Calculated properties

OsRhAl2 in Fm-3m, (110) slab, 4.2 Å film; r²SCAN+SOC; work function: 4.8 eV
ordered Sn0.2Si0.8C in P3m1, In_{Sn}, 1 in 4; PET-OMat-S (machine-learned potential); substitution energy: 0.8 eV
ZnTe in F-43m, (110) slab, 12.9 Å film; GGA-PBE; ionization potential: 5.1 eV [measured: ionisation energy 5.75 eV ((110) face)]
SnO2 in P3121, (0001) slab, 6.3 Å film; PBE+D3(BJ) (remark: doubtful: it includes the strain energy of another functional's geometry); surface energy: 1.1 J/m2
Al2NP in P3m1, (11-20) surface, 6.9 Å film; HSEsol; calculated smallest direct gap: 2.363 eV
beta-Sn, (110) slab, 6.2 Å film; GGA-PBEsol; work function: 4.2 eV [measured: Sn (I41/amd): work function 4.43 eV (contact potential difference)]
Ta2TiVB4 in P2/m; GGA-PBEsol; volume: 11 Å³/atom
alpha-cristobalite SiO2, (100) slab, 7.6 Å film; optB86b-vdW; electron affinity: 2.8 eV [measured: SiO2 (phase not stated): electron affinity 0.9 eV]